Calculated properties

compound & symmetry & theory & remark & result & expt. \\
\hline
Ca2FeMoO6 & P21/c & r2SCAN & - & largest local moment 3.72 μ_B; saturation magnetisation μ_0M_s 0.41 T; magnitude of the spin polarization at the Fermi level 100 %; magnetic energy difference ΔE = E$_{other}$ − E$_{FM}$ (lowest-energy other order) 37 meV per magnetic atom & ordered moment 4 μB (for Fe, neutron diffraction), net moment 0.36 μB/atom (give or take 0.1, with Fe on 4% of the Mo sites, at 5 K, by SQUID magnetometry, on a polycrystal) \\
LaFeTeO$_6$ & No. 163 & r2SCAN & - & largest local moment 3.94 μ_B; saturation magnetisation μ_0M_s 0.00 T; magnetic energy difference ΔE = E$_{other}$ − E$_{FM}$ (lowest-energy other order) -5 meV per magnetic atom & - \\
Mn$_2$Pd$_5$Sn & No. 55 & r2SCAN+rVV10 & - & largest local moment 4.22 μ_B; saturation magnetisation μ_0M_s 0.00 T; magnitude of the spin polarization at the Fermi level 0.00 %; magnetic energy difference ΔE = E$_{other}$ − E$_{FM}$ (lowest-energy other order) -6 meV per magnetic atom & - \\
LiNb2Te4 & P3m1 & r2SCAN+rVV10 & the magnetic order is undecided & largest local moment 0.32 μ_B; saturation magnetisation μ_0M_s 0.02 T; magnitude of the spin polarization at the Fermi level 28 %; magnetic energy difference ΔE = E$_{other}$ − E$_{FM}$ (lowest-energy other order) 1 meV per magnetic atom & - \\
Y2Cr2O7 & I41/a & r2SCAN+U & - & largest local moment 1.76 μ_B; saturation magnetisation μ_0M_s 0.38 T; magnetic energy difference ΔE = E$_{other}$ − E$_{FM}$ (lowest-energy other order) 17 meV per magnetic atom & - \\
Pu$_2$Ir$_2$Zn & No. 71 & r2SCAN & the magnetic order is undecided & largest local moment 4.65 μ_B; saturation magnetisation μ_0M_s 0.00 T; magnitude of the spin polarization at the Fermi level 0.00 %; magnetic energy difference ΔE = E$_{other}$ − E$_{FM}$ (lowest-energy other order) -2 meV per magnetic atom & - \\
Sr$_2$MgOsO$_6$ & No. 87 & HSE06 & - & largest local moment 0.87 μ_B; saturation magnetisation μ_0M_s 0.00 T; magnetic energy difference ΔE = E$_{other}$ − E$_{FM}$ (lowest-energy other order) -20 meV per magnetic atom & - \\
Re$_7$Ni$_9$ & No. 139 & r2SCAN & the magnetic order is undecided & largest local moment 0.29 μ_B; saturation magnetisation μ_0M_s 0.15 T; magnitude of the spin polarization at the Fermi level 4 %; magnetic energy difference ΔE = E$_{other}$ − E$_{FM}$ (lowest-energy other order) 2 meV per magnetic atom & - \\
NbV$_2$O$_7$ & No. 205 & r2SCAN & the magnetic order is undecided & largest local moment 0.26 μ_B; saturation magnetisation μ_0M_s 0.06 T; magnetic energy difference ΔE = E$_{other}$ − E$_{FM}$ (lowest-energy other order) 4 meV per magnetic atom & - \\
Ca$_3$Fe$_3$SbSi$_2$O$_{14}$ & No. 150 & r2SCAN+U+rVV10 & the magnetic order is undecided & largest local moment 3.84 μ_B; saturation magnetisation μ_0M_s 0.20 T; magnetic energy difference ΔE = E$_{other}$ − E$_{FM}$ (lowest-energy other order) -18 meV per magnetic atom & - \\
MgV3O9 & C2/c & r2SCAN+U & - & largest local moment 0.33 μ_B; saturation magnetisation μ_0M_s 0.06 T; magnetic energy difference ΔE = E$_{other}$ − E$_{FM}$ (lowest-energy other order) 2 meV per magnetic atom & - \\
Ta$_2$CoSi$_2$ & No. 12 & r2SCAN & - & largest local moment 0.61 μ_B; saturation magnetisation μ_0M_s 0.00 T; magnitude of the spin polarization at the Fermi level 0.00 %; magnetic energy difference ΔE = E$_{other}$ − E$_{FM}$ (lowest-energy other order) -20 meV per magnetic atom & - \\
Cs$_2$PaF$_6$ & No. 63 & r2SCAN+rVV10 & - & largest local moment 0.80 μ_B; saturation magnetisation μ_0M_s 0.00 T; magnetic energy difference ΔE = E$_{other}$ − E$_{FM}$ (lowest-energy other order) -2 meV per magnetic atom & - \\
Ba$_2$Sr$_3$Pd & No. 63 & r2SCAN & - & largest local moment 0.05 μ_B; saturation magnetisation μ_0M_s 0.00 T; magnitude of the spin polarization at the Fermi level 0.00 %; magnetic energy difference ΔE = E$_{other}$ − E$_{FM}$ (lowest-energy other order) -12 meV per magnetic atom & - \\
SrZnGa & No. 194 & r2SCAN & the magnetic order is undecided & largest local moment 0.07 μ_B; saturation magnetisation μ_0M_s 0.05 T; magnitude of the spin polarization at the Fermi level 3 %; magnetic energy difference ΔE = E$_{other}$ − E$_{FM}$ (lowest-energy other order) 0.0 meV per magnetic atom & - \\
CoPt3 & Pm-3m & r2SCAN & the magnetic order is undecided & largest local moment 2.35 μ_B; saturation magnetisation μ_0M_s 0.00 T; magnitude of the spin polarization at the Fermi level 0.00 % & ordered moment 1.64 μB (L1_2 ordered, for Co, bulk, chemically ordered, polarized neutron scattering), saturation magnetisation 0.377 T \\